Computed values

Calculations on diamond (C) containing 10^19.7 B atoms/cm³, synthesized in 10^−1 bar of hydrogen at 1700 °C and subsequently heat-treated at 700 °C with HSE (25% exact exchange, 33% in cubic BN) defect energies in mass action (remark: hydrogen from H2 or its compound with the anion, whichever gives it the lower chemical potential; an upper limit) yield a log10 of the compensating charge concentration in cm⁻³ of 12. Calculations on Si grown at 1200 °C and doped with B to 10^19.82 cm⁻³ with VASP (PBEsol with hybrid band edges) yield a log₁₀ of the free-hole density n_h in cm⁻³ of 19.82, an acceptor transition level relative to the VBM of 0.0274 eV and a dopant chemical potential relative to saturation of -0.0736 eV. With r2SCAN+rVV10, we obtain for elpasolite CLYC (#225) an atomic volume of 28.0 A^3/atom. In the lab, it shows a volume of 28.82 Å³/atom (diffraction). With r2SCAN+rVV10, we obtain for trigonal ReSiN3 (#164) a total magnetic moment per atom of 0.00 μB per atom. Calculations on monoclinic MgAl2S4 (magnesium thioaluminate) (#7) with PBEsol yield a formation energy of -1.18 eV/atom. Calculations on elpasolite CLLC with r2SCAN+rVV10 yield an E_ST (hole) of 0.89 eV and a self-trapped hole level depth of 2.91 eV. With our DFT code (PBEsol), we obtain for the defect complex in In2O3 formed by adding 1 Ga, 1 Sn and 1 H and removing 2 In and 1 O (q = +2, structure 130232) an energy referenced to the starting point of 0.07 eV. Calculations on LiAlSe2 (Pna21) with r2SCAN yield an atomic volume of 23.3 A^3/atom. Calculations on the (310) surface of Pb2CrO5 (C2/m) (no spin) with r2SCAN+rVV10 yield a γ_surf of 0.48 J m-2. Calculations on a cubic PtSrBaSb(331) slab (#216) with r2SCAN+rVV10 yield a γ_surf of 0.35 J m-2. Calculations on cubic Al20Ti2Ba (#227) with r2SCAN yield an atomic volume of 17.4 A^3/atom. With r2SCAN, we obtain for monoclinic Pt9Ir2Hf5 (#12) a total magnetic moment per atom of 0.00 μB per atom.